Simulation summary

r2SCAN+D3(BJ) gives C18H16S2 (P21/c) (at 4.5 GPa) a lowest optical phonon frequency at Γ (imaginary shown as negative) of 56.52 1/cm.
PBEsol predicts that Ca2Pt2In intermetallic (No. 71) has a lowest optical phonon frequency at Γ (imaginary shown as negative) of 70.14 1/cm.
optB88-vdW gives PtPd2In intermetallic (No. 123) a lowest optical phonon frequency at Γ (imaginary shown as negative) of 98.20 1/cm.
r2SCAN+D3(BJ) predicts that C7H10O5 (P1) (at 1 GPa) has a lowest optical phonon frequency at Γ (imaginary shown as negative) of 75.30 1/cm.
BEEF-vdW gives Sc3Cd2In (P4/mmm) a lowest optical phonon frequency at Γ (imaginary shown as negative) of 78.50 1/cm.
PET-OMat-S (machine-learned potential) predicts that Sr2CuO2ClI (No. 107) has a lowest optical phonon frequency at Γ (imaginary shown as negative) of 58.43 1/cm.
SevenNet-l3i5 (machine-learned potential) predicts that Ti2Co2Cu2InAl (P-4m2) has a lowest optical phonon frequency at Γ (imaginary shown as negative) of 45.28 1/cm.
rVV10 gives C24H15BiF6O8S8 (No. 2) a lowest optical phonon frequency at Γ (imaginary shown as negative) of -1032 1/cm.
PET-MAD-S 1.6 (machine-learned potential) predicts that Sr5LaN4 (strontium lanthanum nitride) (No. 12) has a lowest optical phonon frequency at Γ (imaginary shown as negative) of 43.85 1/cm.
MACE-MPA-0+D3(BJ) (machine-learned potential) predicts that MgZnGeO4 (No. 8) has a lowest optical phonon frequency at Γ (imaginary shown as negative) of 107.0 1/cm.
PBEsol gives CaC2 (calcium carbide) (No. 139) (-2.4% biaxial strain parallel to (110)) a lowest optical phonon frequency at Γ (imaginary shown as negative) of 205.2 1/cm, an orientationally averaged electronic relative permittivity ε_r,∞ of 4.355 and a long-wavelength index of refraction (isotropic average) of 2.087. When unstrained CaC2 (tetragonal, I4/mmm) is measured, the refractive index is 1.75 (at 589 nm, 298 K).
MACE-MPA-0 (machine-learned potential) gives Ir3NiGe4 (iridium nickel germanide) (No. 6) a lowest optical phonon frequency at Γ (imaginary shown as negative) of 70.94 1/cm.
SevenNet-l3i5 (machine-learned potential) gives SrAu2GeTe4 (I222) (remark: doubtful: it relaxed to a cell whose proportions differ from the given one's by over 8%) a lowest optical phonon frequency at Γ (imaginary shown as negative) of 13.66 1/cm.
PET-OMat-S (machine-learned potential) predicts that Nb4Mo3Ni2 (P-3m1) has a lowest optical phonon frequency at Γ (imaginary shown as negative) of 89.33 1/cm.
r2SCAN+D3(BJ) predicts that C14H16Cu2N8S4 (No. 2) (under an applied pressure of 2 GPa) has a lowest optical phonon frequency at Γ (imaginary shown as negative) of 70.51 1/cm.
PET-OMAD-S (machine-learned potential) predicts that MgGeO3 (Pbca) (-0.75% biaxial strain in the (001) plane) has a lowest optical phonon frequency at Γ (imaginary shown as negative) of 52.61 1/cm.
PBEsol gives CaTeO4 (I41/a) a lowest optical phonon frequency at Γ (imaginary shown as negative) of 89.23 1/cm, an orientationally averaged electronic relative permittivity ε_r,∞ of 4.093, a long-wavelength index of refraction (isotropic average) of 2.023 and an extraordinary minus ordinary refractive index of 0.014.
r²SCAN gives Na2UO4 (sodium uranium oxide) (No. 65) a lowest optical phonon frequency at Γ (imaginary shown as negative) of 73.31 1/cm.
MACE-MPA-0 (machine-learned potential) gives SrNi2SiGe (I4mm) a lowest optical phonon frequency at Γ (imaginary shown as negative) of 79.02 1/cm.
GFN1-xTB (tight binding) gives Ru (-1.6% biaxial strain parallel to (0001)) a lowest optical phonon frequency at Γ (imaginary shown as negative) of 159.6 1/cm.
SevenNet-l3i5+D3(BJ) (machine-learned potential) gives In4AlPAs4 (Cm) a lowest optical phonon frequency at Γ (imaginary shown as negative) of 49.17 1/cm.
PET-OMat-S (machine-learned potential) gives Ca8Ir intermetallic (No. 225) a lowest optical phonon frequency at Γ (imaginary shown as negative) of 58.34 1/cm.
rVV10 predicts that TiSn2S6 (titanium tin sulfide) (No. 148) has a lowest optical phonon frequency at Γ (imaginary shown as negative) of -88.88 1/cm.
PET-OMAD-S (machine-learned potential) predicts that AgSn2InTe4 (silver tin indium telluride) (No. 10) has a lowest optical phonon frequency at Γ (imaginary shown as negative) of 30.50 1/cm.
PET-OMat-S (machine-learned potential) predicts that B6As5Sb (No. 6) has a lowest optical phonon frequency at Γ (imaginary shown as negative) of 103.4 1/cm.
PET-MAD-S 1.6 (machine-learned potential) gives Hg2SnS2Te (No. 139) a lowest optical phonon frequency at Γ (imaginary shown as negative) of -72.31 1/cm.
PBEsol predicts that tetragonal SrTiO3 (No. 140) (-3% biaxial strain parallel to (001)) has a lowest optical phonon frequency at Γ (imaginary shown as negative) of -172.4 1/cm, an orientationally averaged electronic relative permittivity ε_r,∞ of 6.345, a long-wavelength index of refraction (isotropic average) of 2.519 and an extraordinary minus ordinary refractive index of -0.038. As measured, unstrained SrTiO3 (Pm-3m) has a refractive index of 2.49. As measured, unstrained SrTiO3 (cubic perovskite, Pm-3m) has an electronic permittivity of 5.1 (single crystal, ellipsometry). As measured, unstrained SrTiO3 (phase not stated) has a size of the birefringence of 0.001 (single crystal, 99% 18O-substituted, ferroelectric, approximate low-temperature maximum, zero field, rotating analyzer).
PET-OMat-S (machine-learned potential) gives CuGe2SeTe2 (No. 44) a lowest optical phonon frequency at Γ (imaginary shown as negative) of 43.26 1/cm.
PBEsol gives Cs2AuCuTe2 (C2/m) a lowest optical phonon frequency at Γ (imaginary shown as negative) of 14.09 1/cm.
PET-OMAD-S (machine-learned potential) gives InGeSb (No. 160) a lowest optical phonon frequency at Γ (imaginary shown as negative) of 45.18 1/cm.
PBEsol predicts that La3ZnN (lanthanum zinc nitride) (No. 123) has a lowest optical phonon frequency at Γ (imaginary shown as negative) of 77.01 1/cm.
PET-OMat-S (machine-learned potential) gives ZnHg4S4Se (No. 1) a lowest optical phonon frequency at Γ (imaginary shown as negative) of 27.35 1/cm.